PBE+U predicts that K3NiSi2O7 (P6_3/mmc, no. 194) has a volume of 14.7 Å³ per atom.

rSCAN predicts that a sheet of bismuth sulphide (under an in-plane biaxial strain of +2.4%) has an ionization potential of 6.77 eV.

GGA-PBE predicts that Ni2InBi (Pmn21) (+1.5% biaxial strain in the (010) plane) has a volume of 18.0 Å³ per atom.

GGA-PBEsol gives ZrNbB4 (P6/mmm, no. 191) a density of states within about 0.2 eV of the Fermi level of 0.230 states/eV per atom, a shear modulus (Hill average) of 235.9 GPa, a Young's modulus (Hill average) of 550.5 GPa, an elastic constant C11 of 600.5 GPa, an elastic constant C12 of 94.06 GPa and an elastic constant C13 of 155.3 GPa.

GGA-PBEsol gives Mo2GaC MAX phase (P6_3/mmc, no. 194) (+1.5% (0001) biaxial strain) a theoretical band gap of 0.00 eV. In the lab, unstrained Mo2GaC (MAX phase, P63/mmc) shows a band gap of 0 eV (a metal, no gap).

mBJ gives bridgmanite (MgSiO3) (Pnma) (+1.5% uniaxial strain along [100]) a theoretical smallest direct gap of 7.158 eV. Experimentally, unstrained MgSiO3 (enstatite, Pbca) has a band gap of 8.8 eV (300 K, normal-incidence specular reflectance).

PET-MAD-S 1.6 (machine-learned potential) gives Cd3Se3O10 (P21) (-3% biaxial strain in the (010) plane) a volume of 13.8 Å³ per atom. Experiment gives unstrained Cd3Se3O10 (P21) a volume of 14.24 Å³/atom (293 K, diffraction).

r2SCAN meta-GGA predicts that NbAg (Pm-3m, no. 221) has a volume of 17.8 Å³ per atom.